Calculated properties

As measured, bulk Ir (Fm-3m) has a band gap of 0 eV (a metal, no gap). When the (311) facet of fcc iridium (6.9 Å film) is calculated with HSE03, the computed Eg is 0.00 eV.